Computed values

crystal	space group	case	expt.	functional	remark	result
AlGaN3Y	Imm2	at the lattice parameters of InGaAlN3	-	revPBE	-	hole effective mass m_h* harmonically averaged over directions 0.505 m_e
O6SnTi2	C2	+1% (001) biaxial strain	-	DFT (r2SCAN)	doubtful	hole effective mass m_h* harmonically averaged over directions 4.640 m_e
Ag2MgS4Si	Aem2	-	-	optB88-vdW	doubtful	hole effective mass m_h* harmonically averaged over directions 0.760 m_e
Mo2SSe3	P-3m1	+1.5% (0001) biaxial strain	-	GFN1-xTB (tight binding)	doubtful: it relaxed to a cell whose proportions differ from the given one's by over 8%	hole effective mass m_h* harmonically averaged over directions 1.113 m_e; strain energy 4.365 meV/atom; half-trace of the in-plane stress tensor (compression negative) 2.306 GPa
In5AlP6	P-4m2	-	-	DFT-PBEsol	-	hole effective mass m_h* harmonically averaged over directions 0.167 m_e
MoS2Se2W	Cm	-	-	r2SCAN+D3(BJ)	-	hole effective mass m_h* harmonically averaged over directions 0.777 m_e
La3N3O4Si2	Immm	ε_biax = +2.25% in the (001) plane, all other strains zero	-	revTPSS	-	hole effective mass m_h* harmonically averaged over directions 0.927 m_e
W4SeS7	Cm	-	-	r2SCAN+D3(BJ)	-	hole effective mass m_h* harmonically averaged over directions 0.667 m_e
molybdenum sulfide selenide	P-3m1	ε_biax = +1.6% in the (0001) plane, all other strains zero	-	r2SCAN+D3(BJ)	-	hole effective mass m_h* harmonically averaged over directions 0.780 m_e; strain energy 7.342 meV/atom; half-trace of the in-plane stress tensor (compression negative) 3.940 GPa
Hg2BrI	I4mm	-	-	DFT-PBEsol	-	hole effective mass m_h* harmonically averaged over directions 0.610 m_e
rock-salt BaSe	Fm-3m	-	melting point = 2053 K	DFT-PBEsol	-	hole effective mass m_h* harmonically averaged over directions 0.461 m_e; melting temperature T_m 2103 K
monoclinic nickel diphosphide	-	+1.6% (100) biaxial strain	-	DFT (r2SCAN)	doubtful: the k-points may have missed a band edge, or a crossing of bands	hole effective mass m_h* harmonically averaged over directions 0.290 m_e
Sn2SiS4	P21/c	+4.5% uniaxial strain along [010]	-	rev-vdW-DF2	doubtful	hole effective mass m_h* harmonically averaged over directions 3.184 m_e
FeRuTe4	P2/m	-	-	TASK	-	hole effective mass m_h* harmonically averaged over directions 0.402 m_e
ScGaSi2O7	C2	-	-	DFT (r2SCAN)	-	hole effective mass m_h* harmonically averaged over directions 2.160 m_e; Hill-averaged shear modulus G_H 77.69 GPa; VRH Young's modulus 203.6 GPa; ν_H 0.310; aggregate compressional wave velocity V_P 8.466 km/s
Na3Li3CdBr8	C2/m	+0.75% biaxial strain in the (100) plane	-	DFT-PBEsol	doubtful	hole effective mass m_h* harmonically averaged over directions 1.426 m_e
IGZO	R3m	+0.5% uniaxial deformation along [11-20]	-	DFT-PBE	doubtful	hole effective mass m_h* harmonically averaged over directions 0.983 m_e
O8SiZr3	Amm2	-	-	DFT-PBE	doubtful	hole effective mass m_h* harmonically averaged over directions 2.432 m_e
Al2SSe	-	two-dimensional (2D) nanosheet	-	DFT-PBEsol	doubtful	hole effective mass m_h* harmonically averaged over directions 2.146 m_e
willemite-II silicon nitride	-	-	-	GLLB-SC	doubtful	hole effective mass m_h* harmonically averaged over directions 1.712 m_e
niobium oxide arsenate	P4/nmm	+1% uniaxial deformation along [110]	-	DFT-PBE	doubtful	hole effective mass m_h* harmonically averaged over directions 2.101 m_e
TiGeO4	Pmmm	+1% uniaxial strain along [100]	-	GLLB-SC	-	hole effective mass m_h* harmonically averaged over directions 1.533 m_e
GeSi4Sn	P3m1	-	-	DFT (r2SCAN)	-	hole effective mass m_h* harmonically averaged over directions 0.171 m_e; Hill-averaged shear modulus G_H 55.60 GPa; VRH Young's modulus 135.1 GPa; elastic stiffness constant C11 157.7 GPa; elastic stiffness constant C12 41.20 GPa
Hf3O10Zr2	R-3m	ε_biax = +4.5% in the (10-10) plane, all other strains zero	-	DFT-PBEsol	-	hole effective mass m_h* harmonically averaged over directions 0.714 m_e; strain energy 70.86 meV/atom; half-trace of the in-plane stress tensor (compression negative) 21.76 GPa
Y3Sc2InN6	Cm	-	-	DFT (r2SCAN)	-	hole effective mass m_h* harmonically averaged over directions 0.415 m_e
In3N4Y	C2/m	-	-	DFT-PBEsol	doubtful: the gap is so narrow that the bands may be inverted	hole effective mass m_h* harmonically averaged over directions 0.512 m_e
Ga2N7Sc5	R-3m	-	-	WC	-	hole effective mass m_h* harmonically averaged over directions 0.671 m_e
AlInN5Y3	Cm	-	-	DFT-PBE	-	hole effective mass m_h* harmonically averaged over directions 1.014 m_e
CaO6SrZr2	P4/mmm	-	-	WC	doubtful	hole effective mass m_h* harmonically averaged over directions 1.235 m_e
CaO6Sn2Sr	P4/mmm	external pressure of 8 GPa	-	DFT-PBEsol	doubtful	hole effective mass m_h* harmonically averaged over directions 0.961 m_e
zinc oxide	P42/mnm	+3% (001) biaxial strain	unstrained ZnO (wurtzite, P63mc): hole mass = 0.59 m_e (single value)	DFT (r2SCAN)	-	hole effective mass m_h* harmonically averaged over directions 0.524 m_e; strain energy 9.951 meV/atom; half-trace of the in-plane stress tensor (compression negative) 4.461 GPa
Al2GaInN4	P3m1	-	-	revPBE	-	hole effective mass m_h* harmonically averaged over directions 0.625 m_e